r2SCAN meta-GGA predicts that a neutral Nb monovacancy (site 1 of 3) in HfTa2Nb3N6 in Pm (24-atom cell, from the pure elements) has a defect formation energy of 1.7 eV.

Experimentally, WO3 (P21/c) has an electron affinity of 6.4 eV. r2SCAN meta-GGA gives the (11-20) facet of hexagonal tungsten trioxide in P6/mmm (12.4 Å film) a conduction band minimum below the vacuum level of 6.3 eV.

optB88-vdW gives a 2D sheet of SnBiSbTe4 in R3m (1 layer) (remark: doubtful) an IP of 5.2 eV.

rSCAN predicts that Ge substituting for Si in C40 TaSi2 in P6422 (16.7% Ge) has an electronic density of states near the Fermi level (within about 0.4 eV) of 0.283 states/eV per atom.

DFT (PBEsol) predicts that Sc2AlN3 in P-3m1 has a length of lattice vector a of 3.076 Å and a c-axis length of 7.476 Å.

DFT (PBEsol) gives RuNiGaAl in P4mm a theoretical VBM–CBM gap of 0.0 eV.

PBE+D3(BJ) predicts that Pb substituting for In in InGa3S4 in P3m1 (1 in 4) has a length of lattice vector a of 3.672 Å, a c-axis length of 15.64 Å, an average distance from the impurity site to the 4 nearest atoms of 2.688 Å and a relative change in volume per atom of 1.233 %.

SevenNet-0 (machine-learned potential) gives the (100) surface of YFe2Si2 in I4/mmm (7.8 Å film) an E_surf of 1.8 J/m2.

DFT (PBEsol) predicts that the (001) facet of FeSi-type AuBe (4.7 Å film) has a work function Φ of 4.9 eV.

SevenNet-l3i5 (machine-learned potential) predicts that a 2D sheet of Pb4Se3S (remark: doubtful: the cell and its end members may not have kept one structure) has an E_mix (reference: PbSe and PbS sheets of the same type) of 5.948 meV atom⁻¹.

DFT (PBEsol) gives the (010) facet of Mg4ZnO5 in Immm (6.3 Å film) an E_surf of 1.0 J/m2.

LAK gives a neutral N monovacancy (site 1 of 2) in beta-silicon nitride (28-atom cell) a net spin magnetic moment per cell of 1 Bohr magnetons and a maximum site-projected spin moment of 0.118 Bohr magnetons.

HSE06@PBE gives the (110) facet of 3C-silicon carbide (7.7 Å film, hydrogen-capped) an IP of 5.7 eV.

DFT (PBE) predicts that Mg at the vanadium position in a sheet of vanadium(III) chloride (12.5% Mg) (remark: doubtful) has an electronic density of states near the Fermi level (within about 0.4 eV) of 0.716 states/eV per atom and a spin polarization near EF of 100 %.

DFT (PBEsol) predicts that a neutral F interstitial defect in Ca3SnSe4 in Pmmm (32-atom cell, from the pure elements) has a defect formation energy of -3.0 eV.

r2SCAN meta-GGA predicts that KRbSn2O3 in R-3m has an E_f of -1.6 eV/atom.

HSE06@PBE predicts that the (100) facet of LaBiAl2O6 in I-42m (10.7 Å film) has a conduction band minimum below the vacuum level of 3.2 eV.

When BiSbSe2Te (R3m) is measured, the highest zone-centre phonon is 186.6 cm⁻¹ (5 K, polarised Raman scattering). DFT-LDA predicts that BiSbSe2Te in R3m (remark: without LO-TO splitting) has a highest Γ-point phonon frequency of 181 1/cm.

DFT (PBE) gives a neutral N vacancy in HfZrN2 in I41/amd (32-atom cell) an electronic density of states near the Fermi level (within about 0.4 eV) of 0.310 states/eV per atom.

DFT (PBEsol) predicts that Bi substituting for Zn in Mg2CdZnO4 in Pmm2 (1 in 4) has a substitutional energy of 2.7 eV.

Experiment gives Ta2C (P-3m1) a volume of 13.77 Å³/atom (293 K, diffraction). DFT (PBEsol) gives anti-CdI2-type tantalum hemicarbide a V/N of 14 Å3/atom.

PET-MAD-S 1.6 (machine-learned potential) predicts that PbSiGe2 in R3m has an E_f of 0.2 eV/atom.

When Au (phase not stated) is measured, the work function is 5.1 eV (clean surface in vacuum). DFT (PBE) gives the (0001) facet of 2H-gold (12.0 Å film) a work function Φ of 5.2 eV.

PET-MAD-S 1.6 (machine-learned potential) predicts that a neutral Ti-on-Nb antisite in NbTi3Si4 in Pmmm (under +1% of biaxial strain in the (001) plane (on the ordered crystal's own axes), 32-atom cell, from the pure elements) has a defect formation energy of -0.5 eV.